First-principles data

Within DFT-LDA, the (11-20) surface of Pb2SSe (P3m1) (10.4 Å film) is found to have a calculated minimum direct energy gap of 0.477 eV. In the lab, bulk PbS0.5Se0.5 (alloy, Fm-3m) shows a band gap of 0.33 eV (300 K). A sheet of As2Se3 (C2/m) (3 layers) was studied in HSE06 hybrid DFT, where its ionization potential equals 5.49 eV. Within PET-OMat-S (machine-learned potential), a neutral bismuth antisite on the tellurium site (Bi$_{Te}$) (6-fold site) in a sheet of GeBi$_{2}$Te$_{4}$ (+1% equibiaxial in-plane strain on a 28-atom cell, with the pure elements as reservoirs) is found to have a formation energy of 1.16 eV. The (0 1 0) surface plane of hafnium titanium niobium nitride (HfTiNbN$_{3}$) (Imm2, no. 44) (slab thickness = 8.7 Å) was studied in DFT (PBE) (remark: doubtful), where its N(E) within ~0.2 eV of E$_{F}$ equals 0.447 states/eV per atom. Within DFT-LDA, the (0 0 1) surface plane of tetragonal strontium molybdate (slab thickness = 12.2 Å) is found to have a CBM depth below vacuum of 3.70 eV. W$_{3}$MoSSe$_{7}$ (P3m1, no. 156) was studied in r²SCAN+D3(BJ), where its lattice parameter a equals 3.282 Å and its c lattice constant equals 25.95 Å. Within HSE06 hybrid DFT, Cs2PbO3 (Cmcm) is found to have a calculated width of the largest electronic gap close to E$_{F}$ of 2.932 eV and a calculated electronic gap between occupied and empty levels of 2.932 eV. Within r²SCAN+D3(BJ), a neutral missing Pt atom (v_Pt) (next to 1 S, 3 Se and 2 Te) in Pt3TeSSe4 (Cm) (27-atom supercell) (remark: doubtful: the cell, or its vacuum, may be too small for this result) is found to have an average outward relaxation of the first-neighbor shell around the defect of 0.084 Å and a maximum change in position of a host atom of 0.387 Å. Within DFT-LDA, the (100) surface of CrGeTe2 (Pnnm) (13.6 Å film) is found to have a N(E) within ~0.2 eV of E$_{F}$ of 0.281 states/eV per atom, a DOS spin polarization near E$_{F}$ of 99.33 % and a largest single-site spin moment (m$_{max}$) of 3.807 μB. gallium aluminum oxide (GaAlO$_{3}$) (Cm, no. 8) was studied in DFT (PBEsol), where its calculated width of the largest electronic gap close to E$_{F}$ equals 3.109 eV and its calculated electronic gap between occupied and empty levels equals 3.109 eV. When GaAlO3 (alloy, R-3c) is measured, the band gap is 6.45 eV (film, XPS energy-loss onset). A two-dimensional (2D) nanosheet of ordered InTe$_{0.5}$Se$_{0.5}$ (Cm, no. 8) (layer number N = 1) was studied in rev-vdW-DF2 (remark: doubtful), where its hole effective mass (harmonic mean over directions) equals 5.482 mₑ. Within r2SCAN meta-GGA, Ta substituting for Hf in SrHfO3 (Pnma) (25% Ta) is found to have a lattice parameter a of 5.764 Å, a lattice constant b of 8.143 Å, a c lattice constant of 5.755 Å, a ⟨d⟩ from the doped site to its 6 NNs of 2.024 Å and a change in average atomic volume of -1.085 %.